DFT results

As measured, CdS (P63mc) has a band gap of 2.4 eV (bulk). According to HSE06, CdS (cadmium(II) sulfide) [P63/mmc] has a computed smallest direct gap of 1.635 eV.
According to GW (G0W0@PBE), ordered RbBr0.5I0.5 [P4/mmm] has a computed band gap of 5.2 eV.
In the lab, TiO2 (I41/amd) shows an electron mass of 1 m_e (anatase, single crystal). According to GFN1-xTB (tight binding), anatase titania [I41/amd] (remark: doubtful) has an electron effective mass of 1.04 electron masses.
According to AM05, La2ScAlO6 [P-6m2] has an electron effective mass of 1.02 electron masses.
At the PW91 level, CaSrSn2O6 [Fm-3m] shows a formation energy of -2.2 eV per atom.
According to PET-OMat-S (machine-learned potential), TiVNbN3 [P3m1] has a lowest optical phonon at the zone centre (negative if imaginary) of 120.2 cm⁻¹.
Measurements on Ni (Fm-3m) find a volume of 10.94 Å³/atom (293 K, diffraction). According to r2SCAN, face-centered cubic nickel has a volume of 11 Å³ per atom.
According to r2SCAN, ordered Ge0.9Si0.1 [I-4m2] ((001) plane strained biaxially by -2.4%) has an energy relative to the unstrained cell of 12.82 meV/atom and a mean in-plane stress, positive in tension of -3.774 GPa.